First-principles data

[HSE06] InScCaO4 in Cmc2_1: computed E_gap = 5.01 eV
[r2SCAN] SnAgFrCl6 in P312: m_e* = 1.06 mₑ
[PBEsol] B2 TlLa(1 1 0) surface, 8.3 Å slab: electron work function = 3.31 eV
[PBEsol] Al3CuAg(1 1 0) surface in I4mm, 5.9 Å slab: computed E_gap = 0.00 eV
[SOGGA] Cu3Ir2(10-11) surface in R-3m, 9.2 Å slab: density of states within about 0.2 eV of the Fermi energy = 0.861 states/eV per atom
[r2SCAN] GaInSr2O5 in Ima2 (remark: doubtful: it includes the strain energy of another functional's geometry): ΔE_f = -2.53 eV per atom
[r2SCAN+D3(BJ)+SOC] Ni3Ti-type Pt3Zr (remark: doubtful: it includes the strain energy of another functional's geometry): ΔE_f = -1.09 eV per atom; vs measured: formation enthalpy = -552 kJ/mol (298 K)
[optB88-vdW] AlCu2Hf in P6_3/mmc, silicon-for-aluminum substitution, 1 out of 8: density of states within about 0.4 eV of the Fermi energy = 0.352 states/eV per atom
[HSEsol] MnAs2F12 in P-1, two-dimensional crystal, 1L: E_vac − E_CBM = 4.93 eV
[HSE12s] YScCu in P4/nmm: density of states within about 0.4 eV of the Fermi energy = 0.918 states/eV per atom
[r2SCAN+SOC] Sn2Ru in I4/mcm, osmium-for-ruthenium substitution, 1 out of 8: density of states within about 0.4 eV of the Fermi energy = 0.622 states/eV per atom
[HSE06] Ru4VSc3 in R-3m, tungsten-for-vanadium substitution, 1 out of 4: ΔE_sub = 0.04 eV
[HSE06] LiTlSSe in I212121, Zn substituting for Li, 6.25% Zn: computed widest band gap in the vicinity of the Fermi level = 1.733 eV, computed HOMO-LUMO gap = 0.000 eV
[LDA] Y2Al3Si2 in C2/m, (100) surface, 19.8 Å film: electron work function = 3.86 eV
[HSE06] Ag3CrSe4 in P-43m, cadmium-for-silver substitution, 1 out of 12: net spin magnetic moment per cell = 5.554 μ_B, maximum local spin moment = 2.618 μ_B
[r2SCAN+rVV10] Sn5PbSe8 in C2/m: computed E_gap = 0.00 eV
[vdW-DF2] HfZr5N3 in Cmmm, neutral Zr vacancy (site 3 of 4), 36-atom cell: density of states within about 0.4 eV of the Fermi energy = 0.591 states/eV per atom
[PBEsol] PdPtTe2Se2 in Pc: lowest ω_opt(Γ) (< 0 if imaginary) = 53.71 1/cm
[SG4] FeAlV6N2 in Amm2: density of states within about 0.4 eV of the Fermi energy = 0.890 states/eV per atom
[r2SCAN+rVV10] NiPt2Ta(1 0 0) surface in Pmmn, 11.0 Å slab: E_surf = 2.56 J/m^2
[r2SCAN] ordered In0.4Ga0.6As0.2Sb0.8 in Imm2, neutral indium vacancy (next to 2 As and 2 Sb), 30-atom simulation cell: mean outward displacement of first-shell atoms from the defect site = -0.341 Å, largest displacement of a host atom = 0.499 Å
[PBEsol] YCuSi in P-6m2 (remark: doubtful: it relaxed to a cell whose proportions differ from the given one's by over 8%): atomic volume = 18.0 A^3/atom; vs measured: YCuSi (P63/mmc): volume = 18.49 Å³/atom (diffraction)
[r2SCAN] ZnRh9W2 in P4/mmm, cobalt-for-rhodium substitution (site 4 of 4), 11.1% Co substitution: cell length a = 3.801 Å, c-axis lattice parameter = 11.37 Å, mean distance between the dopant and its 12 nearest neighbours = 2.655 Å, relative change in volume per atom = -2.042 %
[LDA] RhCoPt2 in R-3m, (10-10) surface, 7.8 Å film (remark: doubtful: it includes the strain energy of another functional's geometry): E_surf = 2.82 J/m^2
[PBEsol+D3] Ba4Bi2O in P21/m, neutral Bi vacancy (11-fold site), 28-atom cell (remark: doubtful): net spin magnetic moment per cell = 0.000 μ_B, maximum local spin moment = 0.000 μ_B
[BEEF-vdW] TaNbW4 in P-3m1: density of states within about 0.4 eV of the Fermi energy = 0.517 states/eV per atom
[PBEsol] ordered In0.5Ga0.5S0.25Te0.75 in R3m, neutral tellurium vacancy (next to 6 In), 32-atom simulation cell: density of states within about 0.4 eV of the Fermi energy = 0.367 states/eV per atom
[PET-OMAD-S+D3(BJ) (machine-learned potential)] ordered Cd0.8Zn0.2S0.8Te0.2(11-20) surface in R3m, 6.2 Å slab: E_surf = 0.57 J/m^2
[LDA+U] HFeO2 in P1: maximum local spin moment = 4.288 μ_B; vs measured: HFeO2 (α (goethite), Pnma): ordered moment = 4 μB (for Fe)
[HSE06] CoFCl in P2_1/m, two-dimensional crystal, 2-layer stack: computed E_gap = 4.38 eV
[PBEsol] IrRh3P8 in P1: atomic volume = 15.0 A^3/atom
[PBEsol] NbZrCN in P3m1, tantalum-for-zirconium substitution (site 3 of 3), 1 out of 12: ΔE_sub = 0.55 eV